First-principles data

Calculations on tetragonal Co3Ni3PdZn [P4mm, #99] with PBEsol yield a magnetic moment of 0.87 μB per atom. Calculations on wurtzite ZnS (biaxial ε∥ = -1.5%, (0001) plane) with PBE yield an energy relative to the unstrained cell of 4.476 meV/atom and a mean in-plane stress, positive in tension of -2.254 GPa. With GFN1-xTB (tight binding), we obtain for In4PAs2Sb [P3m1] (P3m1 order with 30% unlike pairs) an energy relative to the P3m1 order with 20% unlike pairs of 0.636 meV/atom. Calculations on cubic Dy3Co3As4 [I-43d, #220] with PBE yield a volume of 18.4 Å³ per atom. With r²SCAN, we obtain for rhombohedral ordered Cs0.5Na0.5Cl [R-3m, #166] a formation energy of -2.11 eV per atom. Measurements on RbFeF3 (phase not stated) find a saturation moment per atom of 0.103 μB (1.46 K, weak spontaneous moment). With LDA, we obtain for RbFeF3 [Pm-3m] (remark: not the ground state) a magnetic moment of 0.00 μB per atom. With PBEsol, we obtain for rhombohedral K2Br3 [R-3c, #167] (at 8 gigapascals) (remark: doubtful) a density of states within about 0.2 eV of the Fermi level of 0.442 states/eV per atom. Calculations on rhombohedral In2GaAlSe6 [R3, #146] with PBEsol (remark: without LO-TO splitting) yield a highest zone-center phonon of 268 cm⁻¹. Calculations on tetragonal CaPbZr2O6 [P4/mmm, #123] with PBEsol (remark: doubtful) yield an electron effective mass of 0.69 electron masses. Calculations on MgGa2GeN4 [I-4] (+0.75% biaxial strain in the (001) plane) with PBEsol yield an energy relative to the unstrained cell of 0.919 meV/atom and a mean in-plane stress, positive in tension of 1.679 GPa. In experiments on unstrained ZrC (B1, Fm-3m), the Young's modulus is 400 GPa. In experiments on unstrained ZrC (cubic, Fm-3m), the shear modulus is 170 GPa (293 K, polycrystal average from single-crystal data) and the Poisson's ratio is 0.19. Calculations on cubic ZrC [Fm-3m, #225] (fixed NbC cell) with PET-OMat-S (machine-learned potential) yield a shear modulus (Hill average) of 226.4 GPa, a Young's modulus (Hill average) of 563.5 GPa, an elastic constant C11 of 781.8 GPa, an elastic constant C12 of 159.8 GPa, an elastic constant C44 of 182.7 GPa and a Poisson's ratio (Hill average) of 0.244. When As (grey amorphous) is measured, the band gap is 1.2 eV (300 K). Calculations on gray As [R-3m, #166] with HSEsol yield a calculated band gap of 0.00 eV. Calculations on SnGe3 [P-6m2] with r2SCAN+rVV10 yield a formation energy of 0.05 eV per atom. Calculations on a freestanding sheet of GeSe (-3% in-plane biaxial strain) with LDA yield an energy relative to the unstrained cell of 19.52 meV/atom and a mean in-plane stress, positive in tension of -2.847 N/m. Calculations on monoclinic ordered In0.75Ga0.25As [Cm, #8] with PBE yield a lattice constant a of 15.93 Å, a lattice constant b of 4.288 Å, a lattice constant c of 7.428 Å, a density of 5.275 g/cm³, a mean distance to the nearest neighbour of 2.587 Å and a β of the conventional cell of 117.7 °. Calculations on tetragonal Ga2BC2 [I4/mmm, #139] with RPBE yield a calculated band gap of 0.00 eV. Calculations on trigonal AlBN2 [P3m1, #156] with HSE06@PBE yield a calculated band gap of 5.52 eV. Calculations on trigonal TaVC [P3m1, #156] with r²SCAN yield a formation energy of -0.61 eV per atom. With GW (G0W0 from PBEsol), we obtain for rhombohedral NaNCO [R3m, #160] a calculated smallest direct gap of 7.836 eV. With PBEsol, we obtain for trigonal ordered Mg0.375Cd0.625 [P3m1, #156] (-3% [1-100] uniaxial strain) a mean transverse strain of 1.211 %. With PBEsol, we obtain for InAl2Sb3 [Imm2] a lowest optical phonon at the zone centre (negative if imaginary) of 47.79 cm⁻¹. When Au (Fm-3m) is measured, the volume is 16.88 Å³/atom (293 K, diffraction). Calculations on face-centered cubic Au with PBEsol yield a volume of 17.0 Å³ per atom. With PBE, we obtain for rhombohedral ordered Ga1.5Al0.5O3 [R3, #146] (biaxial ε∥ = -1%, (0001) plane) a strain normal to the (0001) plane of 0.669 %. Calculations on tetragonal KCoF3 [P4/mmm, #123] (at 3 gigapascals) with r²SCAN (remark: doubtful: the run may have ended in a false, metastable or unconverged electronic or spin state) yield a lattice constant a of 3.978 Å and a lattice constant c of 4.017 Å. Calculations on tetragonal RuWO5 [P4/nmm, #129] with vdW-DF-C09 (remark: doubtful: it includes the strain energy of another functional's geometry) yield a formation energy of -1.52 eV per atom. Experiment gives unstrained CuAlTe2 (I-42d) a band gap of 2.06 eV. With PBEsol, we obtain for trigonal CuAlTe2 [P3m1, #156] (biaxial ε∥ = +0.5%, (0001) plane) a calculated band gap of 0.00 eV. With r²SCAN, we obtain for trigonal In2Ga2As3Bi [P3m1, #156] a volume of 27.9 Å³ per atom. When LaLuO3 (Pnma) is measured, the optical gap is 5.6 eV (at an unstated temperature, on a single crystal). Calculations on monoclinic LaLuO3 [C2/m, #12] with LDA yield a calculated band gap of 3.72 eV. With PBEsol, we obtain for trigonal CoNi2 [P-3m1, #164] (sheared by +2.25% between the [1-100] and [0001] axes) a density of states within about 0.2 eV of the Fermi level of 1.185 states/eV per atom, a mean Fermi velocity of 3.076 10⁵ m/s, a spin polarisation near the Fermi level of -73.66 %, a largest spin moment on one atom of 1.666 μB, an energy relative to the unstrained cell of 1.543 meV/atom and a shear stress of 2.104 GPa. Calculations on cubic TiNiAl2 [Fm-3m, #225] with PBE yield an elastic constant C12 of 118.0 GPa, an elastic constant C44 of 34.69 GPa, a largest spin moment on one atom of 0.651 μB and a Poisson's ratio (Hill average) of 0.444. In experiments on unstrained GaN (P63mc), a = 3.18, c = 5.17 Å. In experiments on unstrained GaN (wurtzite, P63mc), the density is 6.1 g/cm³ (300 K). Calculations on wurtzite GaN (biaxial ε∥ = +1%, (0001) plane) with PBEsol yield a lattice constant a of 3.213 Å, a lattice constant c of 5.159 Å, a density of 6.028 g/cm³, a mean distance to the nearest neighbour of 1.956 Å, a shortest distance from Ga to its first shell of neighbours of 1.956 Å and a longest distance from Ga to its first shell of neighbours of 1.957 Å. With MACE-MPA-0 (machine-learned potential), we obtain for tetragonal Ba2HgZnO4 [P4/mmm, #123] (biaxial ε∥ = +1%, (001) plane) a lowest optical phonon at the zone centre (negative if imaginary) of 42.10 cm⁻¹.